Computed values

At the HSE level, an isolated sheet of InTaS2Se2 (Pm, #6) (2-layer) (remark: doubtful) shows an ionisation energy of 6.01 eV.
At the r²SCAN level, the (11-20) surface of Al4P3As (R3m) (9.8 Å film) shows an ionisation energy of 5.84 eV.
According to LDA, an isolated sheet of 2H-molybdenum(IV) telluride (3-layer) has an ionisation energy of 5.03 eV. Experimentally, MoTe2 (P63/mmc) has an ionisation energy of 4.9 eV ((0001) face, photoemission).
At the GGA-PBEsol level, the 3R-LaCuO2 (11-20) surface (thickness t = 7.6 Å) shows an ionisation energy of 3.67 eV.
According to LDA, the (11-20) surface of CdHgTe2 (P3m1) (4.5 Å film) has an ionisation energy of 5.51 eV.
According to HSE06@PBE, a slab model of the (110) surface of NaCl (common salt) (around 8 angstroms thick, outermost sodium swapped out for potassium) has an ionisation energy of 6.61 eV.
According to GGA-PBE, a sheet of HfZr2S6 has an ionisation energy of 6.34 eV.
According to r²SCAN, the SnPbS2 (110) surface (P4/mmm, #123) (thickness t = 11.7 Å) has an ionisation energy of 4.30 eV.
At the r²SCAN level, an isolated sheet of orthorhombic germanium(II) sulfide (3-layer) shows an ionisation energy of 5.13 eV. As measured, GeS (orthorhombic (GeS-type, Pnma)) has an ionisation energy of 5.7 eV (photoemission).
At the r²SCAN+D3(BJ) level, a sheet of BiSbS2I2 (Pmn21) (2 layers) shows an ionisation energy of 5.90 eV.
According to GGA-PBE, a (10-10) film of ZnO (about 11 Å thick, with Mg for the outermost Zn) has an ionisation energy of 5.10 eV.
At the HSE level, the GaAlN2 (11-20) surface (P3m1, #156) (thickness t = 9.4 Å) shows an ionisation energy of 6.62 eV.